Within BEEF-vdW, Bi₂ZnSr₆ [P-62m] (remark: doubtful: it includes the strain energy of another functional's geometry) is found to have an E_form of -0.5 eV atom⁻¹.

Within rVV10, Li₂HOCl [P4mm] is found to have a minimum optical phonon frequency ω_min at the Γ point (imaginary modes negative) of 179.9 cm⁻¹.

Within GGA-PBEsol, Ni substituting for Si in tetragonal SiS2 [I-42d] (1 in 8) is found to have a cell spin magnetic moment of 2 Bohr magnetons and a maximum site-projected spin moment of 0.765 Bohr magnetons.

PdCo₅Fe [R3m] was studied in EAM (force field) (remark: without LO-TO splitting), where its highest optical phonon frequency at Γ equals 302 cm⁻¹.

Within MS1, β-cobalt monoaluminide is found to have a DOS within ~0.4 eV of E_F of 0.444 states/eV per atom.

Within MACE-MPA-0 (machine-learned potential), Fe substituting for Cu (next to 3 Ag and 9 Cu) in Ag3Cu2 [R-3m] (1 in 16) is found to have a substitutional energy of 0.8 eV.

Within GGA-PBEsol, a W_{Pu} center in NaCl-type plutonium selenide (1-in-16 replacement) is found to have an a of 5.721 Å, a ⟨d⟩ from the doped site to its 6 NNs of 2.723 Å and an atomic volume change ΔΩ/Ω_0 of -2.485 %.

Within GGA-PBEsol, the (110) surface plane of La₂MgCa [P4/mmm] (thickness t = 14.1 Å) is found to have a DOS within ~0.2 eV of E_F of 1.162 states/eV per atom.

Within HSE, the (100) surface of Mg2Y2Cu [Ibam] (12.7 Å film) is found to have a calculated VBM–CBM gap of 0.0 eV.

Within r2SCAN+SOC, AlRuCrHf [F-43m] (remark: doubtful: the gap is so narrow that the bands may be inverted) is found to have a harmonic average of the effective mass of holes over crystal directions of 0.135 m0.

A Ti_{Hf}⁰ center in In₂Ti₄Hf₂C [I4/mmm] (36-atom simulation cell) was studied in GGA-PBEsol, where its DOS within ~0.4 eV of E_F equals 1.054 states/eV per atom.

The (100) surface plane of AuCuRb₂Cl₂Br₄ [I4/mmm] (thickness t = 14.8 Å) was studied in GGA-PBEsol, where its CBM depth below vacuum equals 5.2 eV.

Within GGA-PBEsol, Ti2ZnN [P63/mmc] is found to have a DOS within ~0.4 eV of E_F of 0.541 states/eV per atom.

Within HSE, the (010) surface of ScFeCo2Sb2 [Pmn21] (8.2 Å film) is found to have a total magnetic moment per atom of 0.8 μB/atom.

Within r²SCAN, a freestanding sheet of VMoSe₄ [Pm] (layer count 1) (remark: doubtful: it includes the strain energy of another functional's geometry) is found to have an E_form of -0.7 eV atom⁻¹.

Within HSE, the (100) surface plane of Ni₂SrSb₂ [P4/nmm] (thickness t = 4.5 Å) (remark: doubtful: it includes the strain energy of another functional's geometry) is found to have a surface energy per unit area of 0.7 J/m2.

Within GGA-PBEsol, VZn8 [I4/mmm] is found to have a cell volume per atom of 14 Å³ per atom.

An As_{Se} center in Cd₄PbS₃Se₂ [C2/m] (1-in-10 replacement) was studied in r²SCAN, where its a equals 13.24 Å, its lattice parameter b equals 3.977 Å, its lattice parameter c equals 9.783 Å, its ⟨d⟩ from the doped site to its 6 NNs equals 2.800 Å and its atomic volume change ΔΩ/Ω_0 equals -0.348 %.

Within r²SCAN, RhCoZnGa [F-43m] is found to have an a of 5.845 Å.

The (100) surface plane of CuAg₂Mg [I-4m2] (thickness t = 7.9 Å) was studied in DFT-LDA, where its electron work function equals 4.3 eV.

tetragonal indium(II) telluride was studied in HISS (remark: doubtful), where its calculated max. energy gap near E_F equals 0.401 eV and its calculated highest occupied to lowest unoccupied eigenvalue gap equals 0.401 eV. Experimentally, it has a band gap of 0.22 eV (polycrystal, optical absorption).

Within DFT-LDA, Ga₂MgSeSTe₂ [P1] (remark: doubtful: it includes the strain energy of another functional's geometry) is found to have a mixing energy relative to MgGa₂Se₂Te₂ and MgGa₂S₂Te₂ in the P1 structure of 0.814 meV per atom.

Within HSE, a Cu_{Mg} center in V₂MgO₄ [I4₁/amd] (1-in-4 replacement) (remark: not the ground state) is found to have a cell spin magnetic moment of 15 Bohr magnetons and a maximum site-projected spin moment of 1.853 Bohr magnetons.

The (010) surface plane of LaBa₃S₄ [P2/c] (thickness t = 8.7 Å) was studied in HSE, where its calculated VBM–CBM gap equals 0.0 eV.

Within r²SCAN, FrRbK2Cl4 [P2/m] is found to have an E_form of -2.2 eV atom⁻¹.

The (110) surface plane of ZnRhSr [Pnma] (thickness t = 7.7 Å) was studied in r2SCAN+D3(BJ)-ATM, where its DOS within ~0.2 eV of E_F equals 0.484 states/eV per atom.

Within PET-MAD-S 1.6 (machine-learned potential), PbCu₃Nb₁₂ [Fm-3] is found to have a bulk modulus K of 136 GPa.

Within HSE06+D3, BiSeI [P21/m] is found to have an average interlayer spacing of 6.923 Å.

An In_{Ni} center in O1-nickel(IV) oxide [P-3m1] (1-in-9 replacement) was studied in DFT-LDA, where its calculated max. energy gap near E_F equals 0.369 eV and its calculated highest occupied to lowest unoccupied eigenvalue gap equals 0.000 eV.

Within TASK, Ba4Si2Te7S [Pm] is found to have a CBM effective mass of 0.55 m0.

Within DD-r2SCANH, an Y_{Ca} center in calcium dioxide [C2/c] (doped with 12.5% yttrium) (remark: doubtful) is found to have a calculated max. energy gap near E_F of 2.234 eV.

Within N12-SX, In2GeTe6 [C2/c] is found to have a calculated smallest valence-to-conduction band gap at the same k-point of 1.171 eV.